Calculated properties

| compound | symmetry | case | experiment | method | remark | result |
|---|---|---|---|---|---|---|
| ordered Mg$_{0.9375}$Cd$_{0.0625}$O | Im$\bar{3}$m | - | - | HSE06 | - | cell volume per atom 9.6 Å3/atom |
| Bi$_{3}$O$_{4}$I | P4/mmm | strontium incorporated on the bismuth sublattice | - | the study of a defect (r2SCAN+rVV10, against HSE06's band edges) | - | defect formation energy (DFE) with E$_{F}$ at the center of the band gap, under defect-favoring growth conditions 0.93 eV |
| AlLa$_{2}$SrO$_{4}$N | I4/mcm | - | - | HSE06 | - | theoretical smallest direct gap 2.56 eV; theoretical band gap with SOC 2.49 eV; density ρ 5.88 g cm⁻³; E$_{compound}$ − E$_{competing}$ phases 155 meV/atom |
| Be$_{2}$MgTe$_{3}$ | Cmc2$_{1}$ | carriers: holes | - | HSE06 | - | m$_{h}$* in the lightest direction (HSE06) 0.40 m0; m$_{h}$* in the heaviest direction (HSE06) 0.86 m0; assured m*$_{DOS}$,h (HSE06) 0.51 m0; hole Fermi surface complexity factor (HSE06) 0.9; assured valence-band Fermi surface complexity factor N$_{v}$*K* from HSE06 0.9; smallest HSE06-calculated vertical energy distance from the hole band to the next band near the VB edge 0.04 eV |
| Hf$_{22}$UCaO$_{24}$N$_{16}$ | P1 | - | - | r2SCANh | - | total magnetic moment per atom 0.00 μ_B/atom |
| Tc$_{3}$V$_{2}$Ti | Cmmm | - | - | r2SCAN | - | total magnetic moment per atom 0.00 μ_B/atom |
| Ag$_{10}$TcP$_{4}$O$_{16}$F | I$\bar{4}$ | - | - | r2SCAN | - | cell volume per atom 13.8 Å3/atom |
| Mg$_{2}$SrAs$_{2}$ | Pnma | - | - | r2SCAN | - | incompressibility 49 GPa |
| AlReGe | Cmcm | (001) facet | - | the study of a molecule's splitting in DFT (r2SCAN, on a path from the gas that only a learned potential relaxed) | on (001) | r2SCAN activation energy for H$_{2}$ dissociation from the gas phase 0 eV |
| AlWO4 | C2/m | - | - | HSE06 | - | total magnetic moment per atom 0.00 μ_B/atom |
| WV$_{4}$Pa$_{3}$YSi$_{3}$O$_{28}$ | P1 | - | - | r2SCAN+U | - | density ρ 3.81 g cm⁻³; E$_{compound}$ − E$_{competing}$ phases 68 meV/atom |
| FeB | Pccn | (001) surface, slab: large | - | RPBE | - | RPBE ΔE$_{ads}$(*H) 0.19 eV |
| Bi$_{2}$Ca$_{5}$I$_{4}$ | P2/m | hydrogen interstitial | - | a hydrogen-like model (on r2SCAN+rVV10's band mass) | a hydrogen-like estimate | acceptor level position above E$_{v}$ 0.10 eV; ionisation energy of the defect's deepest level with respect to the closer band edge 0.10 eV |
| BeK$_{2}$SiS$_{4}$ | P2/c | compare: mixture | - | PBEsol | - | volume V from the PBE functional revised for solids (PBEsol) 23.77 Å3/atom; E$_{form}$ at the PBEsol level -1.121 eV per atom |
| TiInSc$_{7}$Mg$_{2}$Te$_{14}$Se$_{2}$ | R3m | - | - | r2SCAN+rVV10 | - | formation enthalpy -1.26 eV per atom |
| beta-GaCuO$_{2}$ | - | without spin polarization | GaCuO2 (R-3m): density = 6.034 g/cm³ (X-ray); GaCuO2 (Pna21): band gap = 1.47 eV (powder, diffuse reflectance absorption edge) | HSE06+D3 | - | theoretical smallest direct gap 1.01 eV; density ρ 5.93 g cm⁻³ |